Calculated properties

r2SCAN run on tetragonal copper cadmium germanium selenide finished: heat of formation = -0.42 eV per atom
the study of doping limits (r2SCAN, against HSE06's band edges) run on Rb2Zn3GeP4 [C222] finished: n-type doping limit below the conduction band minimum = 0.12 eV, EF − EV at the p-type doping limit = 0.06 eV
r2SCAN run on bridgmanite (magnesium metasilicate), (120) face finished: ionization potential = 7.36 eV
r2SCAN run on ZrPtGa(201) surface [Pnma] finished: E_surf = 1.78 J m-2
r2SCAN, against HSE06's band edges run on MgF2 [Pbcn], interstitial Si finished: defect donor level below the conduction band edge = 2.49 eV, energy of the defect's acceptor level (E_VBM = 0) = 7.69 eV, min(ET − EV, EC − ET) for the deepest defect level = 4.80 eV
r2SCAN run on La3Nb2N6 [I4/mmm] finished: atomic volume = 15.2 Å³/atom; vs experimental value: volume 15.17 Å³/atom (155 K, diffraction)
r2SCAN run on Ba5Ru2O10 [P6_3/mmc] finished: elongation of the equilibrium morphology = 1.155, flatness of the Wulff construction = 1, Wulff area ratio A_{hkl}/A_total for the dominant form = 74 %, Wulff-averaged surface energy = 0.68 J m-2, formation energy of a 5-nanometer particle = -2.257 eV per atom, sphericity Ψ of the equilibrium particle shape = 0.91
r2SCAN run on Sr3Ga2O6 [R-3m] finished: ρ = 4.63 g/cm^3, energy relative to the most stable decomposition products = 54 meV atom⁻¹, cohesion energy = 5.14 eV per atom
r2SCAN+rVV10 run on CuPdSe2 [C2/m] finished: heat of formation = -0.18 eV per atom
r2SCAN+rVV10 run on CeAl2Ge2(10-12) surface [P-3m1] finished: E_surf = 0.91 J m-2
HSE06 run on YInSe3 [R3m] finished: calculated minimum direct band gap = 1.49 eV
HSE06+D3 run on ordered AlSb0.75As0.25 [P-43m] finished: calculated minimum direct band gap = 1.59 eV, calculated band gap with SOC = 1.31 eV, ρ = 4.29 g/cm^3, energy relative to the most stable decomposition products = 24 meV atom⁻¹
HSE06 run on InGaSeS [P-3m1] finished: calculated Eg = 2.08 eV
r2SCAN, against HSE06's band edges run on monoclinic calcium pyroniobate, vanadium dopant on a niobium site finished: defect donor level below the conduction band edge = 3.41 eV, energy of the defect's acceptor level (E_VBM = 0) = 3.58 eV, min(ET − EV, EC − ET) for the deepest defect level = 1.20 eV, defect PL peak position = 1.75 eV, classical capture barrier = 0.45 eV
r2SCAN run on C49 titanium disilicide, selenium in an interstitial position finished: lattice volume expansion due to a single selenium interstitial = 27.2 Å³, change in total magnetization of the cell upon insertion of one Se atom = 0.00 μ_B
r2SCAN+rVV10 run on BaCdPF [P4/nmm] (remark: or more) finished: highest hole effective mass in any crystal direction = 50 m_e